DFT results

HfZr2O6 (I4/mmm, no. 139) by MACE-MPA-0+D3(BJ) (machine-learned potential) -> volume 11.1 Å^3/atom
ZrMoS3Te (P3m1) by PBE+D3(BJ) -> volume 20.3 Å^3/atom
InGaAlN3 (P3m1, no. 156), +1.5% biaxial strain in the (11-20) plane by PET-OMat-S (machine-learned potential) -> volume 10.6 Å^3/atom
hexagonal Mg2Ni, -0.5% biaxial strain in the (11-20) plane by EAM (force field) (remark: doubtful: it relaxed to a cell whose proportions differ from the given one's by over 8%) -> volume 19.1 Å^3/atom [expt.: unstrained Mg2Ni (P6222): volume = 17.25 Å³/atom (diffraction)]
t-selenium by AM05 -> volume 26.4 Å^3/atom [expt.: volume = 27.10 Å³/atom (diffraction)]
La3Sc (Imm2, no. 44), -1.2% uniaxial strain along [010] by DFT (r2SCAN) -> volume 34.2 Å^3/atom
ReWMo2S8 (P-6m2) by GFN1-xTB (tight binding) (remark: doubtful: it relaxed to a cell whose proportions differ from the given one's by over 8%) -> volume 17.5 Å^3/atom
Sn4C3Ge (P3m1, no. 156), at 4 GPa by DFT (LDA) -> volume 17.7 Å^3/atom
Cu3GaN (Pm-3m, no. 221), at 7.5 GPa by PET-OMAD-S (machine-learned potential) -> volume 11.4 Å^3/atom
Ge2SiN4 (Pm, no. 6) by DFT (LDA) -> volume 11.5 Å^3/atom
HO (P4_12_12, no. 92) by rev-vdW-DF2 -> volume 7.5 Å^3/atom [expt.: volume = 8.24 Å³/atom (diffraction)]
copper, +1.5% biaxial strain in the (110) plane by GFN1-xTB (tight binding) -> volume 14.1 Å^3/atom [expt.: unstrained Cu (Fm-3m): volume = 11.81 Å³/atom (diffraction)]